Calculated properties

TiAs (space group Cmcm) | BEEF-vdW | theoretical energy gap: 0.00 eV; vs experimental value: TiAs (P63/mmc): band gap 0 eV (metallic, no gap)
Ba3IrO7 (space group P4/mbm), (100) surface, 11.6 Å film | r2SCAN | theoretical energy gap: 0.00 eV
Zr2Pt2GaBi (space group I-42d) | LDA | theoretical energy gap: 0.95 eV
Tl₅Cl₃Br₂(010) (space group C2/m, monoclinic), 8.8 Å film | HSE06 | theoretical energy gap: 3.77 eV
Ca₂Ir₂In(100) (space group P4/mbm, tetragonal), 10.3 Å film | HSE06 | theoretical energy gap: 0.00 eV
MnCuGa(11-20) (space group P-6m2, hexagonal), 8.1 Å film | AM05 | theoretical energy gap: 0.00 eV
ZrNb₂Mo (space group P4/mmm, tetragonal) | r2SCAN-L | theoretical energy gap: 0.00 eV
Ga₃BNP₃ (space group Cm, monoclinic) | HSE06 | theoretical energy gap: 1.26 eV
BiAlTe₃ (space group P2₁/m, monoclinic) | MS0 | theoretical energy gap: 0.29 eV
BaSr₂Zn₃O₆ (space group C2, monoclinic) | r2SCAN | theoretical energy gap: 2.74 eV
CoSn₂, slab cut parallel to the (100) plane, about 13 Å thick, with Sc for the outermost Sn | LDA | theoretical energy gap: 0.00 eV
In₄GaP₅(100) (space group I-4, tetragonal), 13.7 Å film | r2SCAN+D3(BJ)-ATM | theoretical energy gap: 1.32 eV; vs experimental value: bulk Ga0.2In0.8P (alloy, F-43m): band gap 1.54 eV (single crystal, 300 K, direct, absorption)
Cs₂MgCl₄ (space group I4/mmm, tetragonal) | PBEsol | theoretical energy gap: 4.91 eV
In₂GaAlO₆ (space group P1, triclinic) | r2SCAN | theoretical energy gap: 2.04 eV
Pt₃Cu₄(001) (space group I4/mmm, tetragonal), 12.1 Å film | HSEsol | theoretical energy gap: 0.00 eV
Sc₄AgIn₂Ga(10-10) (space group R-3m, rhombohedral), 5.6 Å film | PBEsol | theoretical energy gap: 0.00 eV
Ca₅Ga₂N₄ (space group Cmce, orthorhombic) | HISS+SOC | theoretical energy gap: 0.00 eV
MgLa₂HfO₆(11-20) (space group R-3, rhombohedral), 11.4 Å film | PBEsol | theoretical energy gap: 3.84 eV
Fe₄CoAl, slab cut parallel to the (110) plane, about 8 Å thick, with Sn for the outermost Al | HSE06 | theoretical energy gap: 0.00 eV
Zr₄HfTaMo₂C₈ (space group C2/m, monoclinic) | LDA | theoretical energy gap: 0.00 eV
antifluorite Rb₂O(110) (space group Fm-3m, cubic), 4.7 Å film | PBEsol | theoretical energy gap: 0.84 eV
Ti₄TaAl₅ (space group P4/mmm, tetragonal) | HISS | theoretical energy gap: 0.00 eV
Cu₃O₂F₂ (space group P2₁/c, monoclinic) | HSE06 | theoretical energy gap: 3.19 eV
W₄Mo₄Cr(010) (space group Fmmm, orthorhombic), 9.3 Å film | SG4 | theoretical energy gap: 0.00 eV
MgLaSc₂Pd₄ (space group R-3m, rhombohedral) | PBEsol | theoretical energy gap: 0.00 eV
SrZrO3 (space group C2/c), (001) surface, 11.1 Å film | optB86b-vdW | theoretical energy gap: 3.35 eV
Sr₂Ni₃, slab cut parallel to the (110) plane, about 9 Å thick, with La for the outermost Sr | HSE06 | theoretical energy gap: 0.00 eV
OsAl, (110) film, about 11 Å thick, with Fe for the outermost Os | LDA | theoretical energy gap: 0.00 eV
VPd₂ (space group Immm, orthorhombic) | HISS | theoretical energy gap: 0.00 eV
Ba₅Ca(10-10) (space group P-62m, hexagonal), 19.1 Å film | HSE12s | theoretical energy gap: 0.00 eV
Ir₄PtCu (space group Amm2, orthorhombic) | vdW-DF-cx | theoretical energy gap: 0.00 eV
Hf₂ZrRhAu₂Al₃(010) (space group Amm2, orthorhombic), 17.4 Å film | r2SCAN | theoretical energy gap: 0.00 eV